[DFT (PBEsol)] AlB2-type TaB2 in P6/mmm: bulk modulus = 320 GPa; vs measured: bulk modulus = 336.3 GPa (AlB2-type hexagonal, powder, equation of state from high-pressure X-ray diffraction)
[PET-OMat-S (machine-learned potential)] CdZnSe2 in P-4m2: volume = 27 Å³/atom
[PET-MAD-S 1.6 (machine-learned potential)] famatinite Cu3SbS4 in I-42m, at 4 GPa: volume = 18 Å³/atom; vs measured: Cu3SbS4 (I-42m) at ambient pressure: volume = 19.55 Å³/atom (diffraction)
[DFT (PBEsol)] rhombohedral Ca2NCl (calcium nitride chloride) in R-3m: bulk modulus = 64 GPa